Compound, Symmetry, System, Theory, Remark, Result, experimental value
YTaN2O, P3_221, -, DFT (PBEsol), -, density ρ 8.464 g/cm³; mean nearest-neighbour (NN) spacing 2.042 angstrom; length of lattice vector a 5.605 angstrom; unit cell dimension c 6.790 angstrom; shortest interatomic distance involving Ta 1.966 angstrom, -
RhPtAgAl, F-43m, -, hybrid DFT (HSE06), -, calculated band gap Eg 0.0 eV, -
In2Ga4AsPSb4, Cm, -, DFT (r2SCAN), -, "⟨dNN⟩ (Ga site, 4-fold coordination) 2.621 angstrom", -
TaMnRhPt, Pmmm, spins parallel, rMS-RPBEl, -, calculated band gap Eg 0.0 eV, -
Ba4YSbS8, Cmmm, -, DFT (PBEsol), -, formation energy from the elements -1.6 eV per atom, -
AlB2-type NbB2, P6/mmm, -, DFT (r2SCAN), -, minimum optical phonon frequency ω_min at the Γ point (imaginary modes negative) 427.4 cm^-1, -
SrGaTaO5, C2/c, -0.75% uniaxial strain along [010], DFT (r2SCAN), -, cell volume per atom 14 Å3/atom, -
HfTiW2C3, Cm, -, PET-OMat-S (machine-learned potential), -, minimum optical phonon frequency ω_min at the Γ point (imaginary modes negative) 134.5 cm^-1, -
Gd3Co2Zn, P4/mmm, on the lattice of Lu3Co2Zn, DFT (PBEsol), -, net magnetic moment μ 3.4 μB per atom, -
FeIr4Cd3, P4/mmm, -, DFT (r2SCAN), -, single-crystal elastic constant C13 176.8 GPa; single-crystal elastic constant C33 226.4 GPa; single-crystal elastic constant C44 111.4 GPa; largest single-site spin moment (m_max) 3.481 μ_B; Poisson's ratio from the Hill-averaged bulk and shear moduli 0.351; aggregate compressional wave velocity VP 4.282 km/s, -
CrB-type NiB, -, -, DFT (r2SCAN), -, cell volume per atom 8 Å3/atom, volume 8.02 Å³/atom (diffraction)
La3YLu2O9, P3m1, -1% biaxial strain in the (10-10) plane, DFT (r2SCAN), -, strain energy 0.931 meV per atom; average in-plane stress (tensile positive) -0.875 GPa, -
PbZnSTe, I-4m2, -, hybrid DFT (HSE06), -, cell volume per atom 26 Å3/atom, -
MgCoIrSn, F-43m, -, PBEsol+SOC, -, density of states within about 0.2 eV of the Fermi energy 0.479 states/eV per atom; largest single-site spin moment (m_max) 0.359 μ_B; maximum absolute local orbital moment 0.007 μ_B, -
NiMoSb2, P6_3/mmc, -, optB86b-vdW, doubtful: it includes the strain energy of another functional's geometry, formation energy from the elements 0.0 eV per atom, -
BaCd2, Imma, -, MACE-MPA-0 (machine-learned potential), -, bulk modulus B0 22 GPa, -
ScTaMoIr, F-43m, on the lattice of TiTaMoIr, DFT (r2SCAN), -, single-crystal elastic constant C44 95.62 GPa; Poisson's ratio from the Hill-averaged bulk and shear moduli 0.315; aggregate compressional wave velocity VP 5.418 km/s; transverse sound velocity vt of the polycrystalline aggregate 2.814 km/s; Debye characteristic temperature from elastic data 374.7 K, -
Zr2CoPtCu2Al2, P-4m2, -, PBEsol+SOC, -, calculated band gap Eg 0.0 eV, -
Ba2RuHgN, P4/mmm, -, DFT (PBEsol), -, single-crystal elastic constant C33 279.9 GPa; single-crystal elastic constant C44 22.46 GPa; Poisson's ratio from the Hill-averaged bulk and shear moduli 0.297; aggregate compressional wave velocity VP 3.634 km/s; transverse sound velocity vt of the polycrystalline aggregate 1.952 km/s; Debye characteristic temperature from elastic data 222.6 K, -
VWRu2Ni4Si10, C2, -, AM05, -, density of states within about 0.4 eV of the Fermi energy 0.326 states/eV per atom, -
CoPd2PtS6, R-3, on the lattice of CoPd2PtSe6, DFT (r2SCAN), -, density of states within about 0.2 eV of the Fermi energy 0.582 states/eV per atom, -
SiAs2O7, P63/m, -, AK13, -, hole effective mass (harmonic mean over directions) 3.304 m0, -
InAlSe2, R-3m, -, DFT (r2SCAN), -, single-crystal elastic constant C33 91.81 GPa; single-crystal elastic constant C44 16.97 GPa; Poisson's ratio from the Hill-averaged bulk and shear moduli 0.300; aggregate compressional wave velocity VP 3.978 km/s; transverse sound velocity vt of the polycrystalline aggregate 2.125 km/s; Debye characteristic temperature from elastic data 246.6 K, -
TaMo3, Fm-3m, -, SCAN, -, density of states within about 0.2 eV of the Fermi energy 0.469 states/eV per atom; ⟨vF⟩ 7.574 10⁵ m/s, -